First-principles data

crystal, symmetry, case, functional, compression modulus [GPa], measured
ErCo₃Si₂, Imma, -, DFT (r2SCAN), 188, -
La₂CeO₅, R-3m, spin-restricted, DFT (r2SCAN), 140, -
SrLa₄Ti₄O₁₅, P321, -, DFT (r2SCAN), 168, -
NaBa₂AuO₄, P4/mmm, -, DFT (r2SCAN), 85, -
Na₂Sr₂Ti₄VSi₂O₁₆(PO₄), C2, -, DFT (r2SCAN), 106, -
LiAg₃Br₄, P-43m, -, r2SCAN+rVV10, 30, -
Zr₂Pd₂GaBi, P-4m2, -, DFT (r2SCAN), 124, -
YTiSi, P4/nmm, -, DFT (r2SCAN), 94, -
SrAu₂O₄, I4₁/a, -, DFT (r2SCAN), 109, -
half-Heusler HfPdSn, -, -, DFT (r2SCAN), 135, -
GdCo₁₂B₆, R-3m, -, DFT (r2SCAN), 217, -
fresnoite (Ba₂TiSi₂O₈), -, -, DFT-PBEsol, 87, "bulk modulus = 77.6 GPa (fresnoite, 298 K, adiabatic)"
KBr3, Pnnm, -, r2SCAN+rVV10, 12, -
zinc-blende ZnTe, -, -, DFT (r2SCAN), 50, "bulk modulus = 52 GPa (zincblende, powder, high-pressure XRD)"
La2ThO5, R-3m, -, DFT (r2SCAN), 140, -
NaGaTe₂, I4/mcm, -, r2SCAN+rVV10, 27, -